ordered Mg0.8Zn0.2O in #87 was studied in MACE-MPA-0 (machine-learned potential), where its enthalpy of formation equals -2.6 eV per atom.

Within PBEsol, PbAlS2F in P4/mmm is found to have a volume of 17 A^3/atom.

TaNbWC3 (tantalum niobium tungsten carbide) in #174 was studied in PBE, where its volume equals 12 A^3/atom.

Within RPBE+D3, simple cubic tin is found to have a bulk modulus B_0 of 49 GPa. Experiment gives Sn (β, I41/amd) a bulk modulus of 58.2 GPa (293 K).

Within PBEsol, Na6MnCl8 (sodium manganese chloride) in #225 is found to have a magnetic moment per atom of 0.3 μB per atom.

barium manganite in #160 (+1.5% isotropic strain within the (0001) plane) was studied in optB88-vdW, where its CBM effective mass equals 3.16 m₀.

ScGaN2 in R-3m (+0.5% biaxial strain in the (0001) plane) was studied in LAK, where its calculated bandgap energy equals 2.1 eV.

karrooite (MgTi2O5) in Cmcm (-2% biaxial strain in the (001) plane) was studied in SevenNet-l3i5 (machine-learned potential), where its volume equals 11 A^3/atom. Measurements on unstrained MgTi2O5 (Cmcm) find a volume of 11.37 Å³/atom (diffraction).

cubic potassium tantalum oxide (-1% isotropic strain within the (001) plane) was studied in r2SCAN (remark: doubtful), where its directional harmonic mean hole mass ⟨1/m_h*⟩⁻¹ equals 1.451 m₀.

Within r2SCAN, TaWCo6 in P-6m2 (+1.5% biaxial strain in the (11-20) plane) is found to have an electronic DOS in a window of about ±0.2 eV centered on the Fermi energy of 0.927 states/eV per atom.

NbCr3C4 (niobium chromium carbide) in #47 (in the VCr3C4 lattice) was studied in r2SCAN, where its calculated bandgap energy equals 0.0 eV.

Within LDA, pyrargyrite (silver thioantimonite) (+1.2% isotropic strain within the (0001) plane) (remark: doubtful: the gap is so narrow that the bands may be inverted) is found to have a CBM effective mass of 0.43 m₀.

TaCoCr intermetallic in #156 was studied in MACE-MPA-0 (machine-learned potential), where its minimum optical phonon frequency ω_min at the Γ point (imaginary modes negative) equals 105.7 cm-1.

Within LDA, Nb4FeSi in P4/mcc is found to have an electronic DOS in a window of about ±0.4 eV centered on the Fermi energy of 0.988 states/eV per atom.

Within PBEsol, ZrSi3C2Ge2 in #156 (at 15 GPa) is found to have a volume of 13 A^3/atom.

Within HSE06, Cd5SSe2Te2 in #160 is found to have a calculated bandgap energy of 0.9 eV.